[r2SCAN+rVV10] La₂FeAlO₆ (space group I4/m, No. 87), biaxial ε∥ = +1.5%, (001) plane (remark: not the ground state): largest spin moment on one atom = 4.022 μB, energy relative to the unstrained cell = 5.145 meV/atom, mean in-plane stress, positive in tension = 4.673 GPa
[HSE06] Ba₂LaRuO₆ (space group R-3, No. 148), uniaxial [0001] strain of +1% (remark: not the ground state): largest spin moment on one atom = 1.888 μB, energy relative to the unstrained cell = 0.500 meV/atom, uniaxial stress, positive in tension = 0.997 GPa [expt.: unstrained Ba2LaRuO6 (P-1): ordered moment = 1.96 μB (powder, for Ru, neutron diffraction)]
[vdW-DF2] NiSnO₃ (space group R-3, No. 148): largest spin moment on one atom = 1.588 μB
[PBEsol] Sr₂MnSnO₆ (space group I4/m, No. 87), +2.4% biaxial strain parallel to (001), zero out-of-plane strain: largest spin moment on one atom = 2.538 μB, energy relative to the unstrained cell = 15.52 meV/atom, mean in-plane stress, positive in tension = 8.154 GPa
[HSE06] GdSiO (space group C2/m, No. 12), uniaxial [11-20] strain of +2%: largest spin moment on one atom = 6.935 μB, energy relative to the unstrained cell = 3.685 meV/atom, uniaxial stress, positive in tension = 3.304 GPa
[PBEsol] Cu₂CoGeSe₄ (space group I-42m, No. 121), in the unit cell of Cu₂CoSnSe₄: largest spin moment on one atom = 1.898 μB
[PBEsol+U] BaMoAsO6 (space group P312): largest spin moment on one atom = 0.931 μB
[LDA] Cs2KMoBr6 (space group Fm-3m): largest spin moment on one atom = 2.045 μB
[HISS] Ti₆WO₁₂ (space group R-3, No. 148): largest spin moment on one atom = 0.784 μB
[MS1] Sr₂MnO₂Cl₂ (space group I4/mmm, No. 139), uniaxial [001] strain of -0.8%: largest spin moment on one atom = 4.484 μB
[LAK] Cu2NiSiO4 (space group P2/m), +0.8% uniaxial strain along [001]: largest spin moment on one atom = 1.648 μB
[DD-RSH-CAM] Fr₂Mn₂BrCl₅ (space group Amm2, No. 38) (remark: not the ground state): largest spin moment on one atom = 4.711 μB
[BEEF-vdW] MnWO₄ (space group P-1, No. 2), in the unit cell of CuWO₄: largest spin moment on one atom = 4.372 μB [expt.: unstrained MnWO4 (wolframite, monoclinic P2/c): ordered moment = 4.5 μB (for Mn, 9 K, neutron diffraction)]
[r2SCAN] monoclinic wolframite-type CuWO₄ (remark: not the ground state): largest spin moment on one atom = 0.707 μB [expt.: CuWO4 (triclinic cuproscheelite, P-1): ordered moment = 0.67 μB (for Cu)]
[vdW-DF2] ordered VSe₀.₇₅S₁.₂₅ (space group Cm, No. 8): largest spin moment on one atom = 1.272 μB, energy of mixing from VSe2 and VS2 in the R-3m structure = -8.519 meV/atom
[r2SCAN] Ti₃RhCo₂ (space group P4/mmm, No. 123) (remark: doubtful): largest spin moment on one atom = 1.482 μB
[r2SCAN] FrOsF6 (space group R-3m), +1% biaxial strain in the (10-10) plane: largest spin moment on one atom = 1.676 μB, energy relative to the unstrained cell = 0.354 meV/atom, mean in-plane stress, positive in tension = 0.296 GPa
[optB88-vdW] Cu2MnSiSe4 (space group I-42m): largest spin moment on one atom = 4.142 μB
[B3PW91] CrGaV₂O₈ (space group C2/m, No. 12): largest spin moment on one atom = 2.836 μB
[r2SCANh] V₃GaO₈ (space group Cm, No. 8), uniaxial [010] strain of -2.4% (remark: doubtful: the cell isn't fully relaxed): largest spin moment on one atom = 0.756 μB, energy relative to the unstrained cell = 4.939 meV/atom, uniaxial stress, positive in tension = -5.477 GPa
[LDA+U] VClBr₃ (space group Pmn2₁, No. 31), pressurized to 3 GPa: largest spin moment on one atom = 1.069 μB
[BEEF-vdW] ordered VI₁.₂₅Br₀.₇₅ (space group Cm, No. 8) (remark: not the ground state): largest spin moment on one atom = 2.710 μB, energy of mixing from VI2 and VBr2 in the P-3m1 structure = 10.42 meV/atom
[optB88-vdW] Hf₂VS₃Se₃ (space group P3m1, No. 156): largest spin moment on one atom = 1.274 μB
[HSE06] VHfS₃Se (space group P3m1, No. 156): largest spin moment on one atom = 1.251 μB